InBi (P4/nmm, No. 129) by optB88-vdW → volume 33 Å³ per atom [experiment: volume 29.88 Å³/atom (diffraction)]
AlSb (F-43m) by PW91 → volume 30 Å³ per atom [experiment: volume 28.86 Å³/atom (diffraction)]
In$_{2}$AlSb$_{3}$ (P3m1, No. 156) by PET-OMAD-S+D3(BJ) (machine-learned potential) → volume 32 Å³ per atom
TiNi$_{2}$AuZn$_{2}$ (P4mm, No. 99), -2.4% biaxial strain in the (100) plane by PBE → volume 14 Å³ per atom
GeSi$_{2}$ (Imm2, No. 44), at 1 GPa by PBEsol → volume 21 Å³ per atom
CsCl (Pm-3m), -1.5% biaxial strain in the (110) plane by PET-OMAD-S (machine-learned potential) → volume 33 Å³ per atom [experiment: unstrained CsCl (Pm-3m): volume 35.04 Å³/atom (diffraction)]
Nb$_{3}$WO$_{8}$ (Cmmm, No. 65) by PET-OMat-S (machine-learned potential) → volume 12 Å³ per atom
Li$_{2}$Fe$_{2}$PAs (P4mm, No. 99), -2.25% uniaxial strain along [001] by PBEsol → volume 13 Å³ per atom